Task: estimate the HSE06 result for NaSmP$_2$S$_6$ in P2$_1$/c (at the r2SCAN geometry) (remark: 4f levels left out).
Answer: calculated bandgap 3.8 eV

Q: What does GGA-PBE give for antifluorite diberyllium carbide?
A: The elastic constant C$_{33}$ is 572 GPa, the elastic constant C$_{44}$ is 203 GPa and the elastic constant C$_{66}$ is 203 GPa.

Experimentally, CoP (Pnma) has a = 5.08, b = 3.28, c = 5.59 Å (powder X-ray diffraction, on the paper's own axes).
Q: What does optB88-vdW give for orthorhombic cobalt monophosphide?
A: The a is 5.094 Å, the b lattice parameter is 3.286 Å and the unit-cell edge length c is 5.566 Å.

Q: What does OFR2 give for Ti$_2$GeC MAX phase in P6$_3$/mmc?
A: The ΔE$_f$ is -0.9 eV per atom.

In the lab, NaI (Fm-3m) shows a highest zone-centre phonon of 115 cm⁻¹ (film, far-infrared transmission).
Task: estimate the HSE06+D3 result for rocksalt sodium iodide (remark: without LO-TO splitting).
Answer: highest-frequency Γ mode without LO–TO splitting 138 1/cm

Task: estimate the GGA-PBEsol result for Pb$_7$O$_4$(BO$_3$)Br$_3$ in C2/c.
Answer: ΔE$_f$ -1.3 eV per atom

When AlP (F-43m) is measured, the refractive index is 3 (zincblende, at 500 nm).
Task: estimate the PBE0 result for zinc-blende AlP in F-43m (remark: of the electrons alone, at long wavelengths).
Answer: refractive index n 2.67 and optical anisotropy Δn 0.000

When Cs2CuCl4 (I4/mmm) is measured, the saturation moment per atom is 0.1457 μB (along c, 2 K, magnetometry).
Q: What does MS2 give for caesium tetrachlorocuprate in Pnma (remark: in its own antiferromagnetic order)?
A: The total magnetic moment per atom is 0.0 μB per atom.

As measured, MgAg (Pm-3m) has a bulk modulus of 64.8 GPa (beta', single crystal, 350 K, from single-crystal elastic constants).
Task: estimate the revTPSS result for B2 MgAg in Pm-3m.
Answer: bulk modulus K 73 GPa

Task: estimate the MS2 result for caesium thiocyanate in Pnma.
Answer: polycrystalline shear modulus G 4.20 GPa, isotropic modulus of elasticity E 11.3 GPa, isotropic transverse contraction ratio 0.345, elastic constant C$_{11}$ 18.6 GPa, elastic constant C$_{12}$ 6.1 GPa and elastic constant C$_{13}$ 12.9 GPa

Experimentally, KEuPSe4 (P21/m) has a = 6.847, b = 6.952, c = 9.044 Å (crystal structure refinement, on the paper's own axes).
Q: What does BEEF-vdW give for KEuPSe$_4$ in P2$_1$/m?
A: The a is 7.043 Å, the b lattice parameter is 7.084 Å, the unit-cell edge length c is 9.220 Å and the unit-cell angle β is 107.11 degrees.

Task: estimate the HSE06 result for antimonic oxide in C2/c.
Answer: calculated minimum direct band gap 2.44 eV

Q: What does r²SCAN+rVV10 give for zircon-type YAsO4 in I41/amd?
A: The ΔE$_f$ is -2.7 eV per atom.

When NdB4 (P4/mbm) is measured, the volume is 10.56 Å³/atom (diffraction).
Task: estimate the PET-OMat (a learned potential that was trained on PBE), at its own relaxed structure and not DFT's result for neodymium tetraboride in P4/mbm.
Answer: volume 11 Å3/atom

In the lab, K4Ge(P2S6)2 (monoclinic) shows a band gap of 3.0 eV (single crystal).
Task: estimate the rVV10 result for K$_4$Ge(P$_2$S$_6$)$_2$ in C2/c.
Answer: calculated bandgap 1.7 eV

Task: estimate the r²SCAN result for Ba$_2$GdInSe$_5$ in Cmc2$_1$.
Answer: total magnetic moment per atom 0.8 μB per atom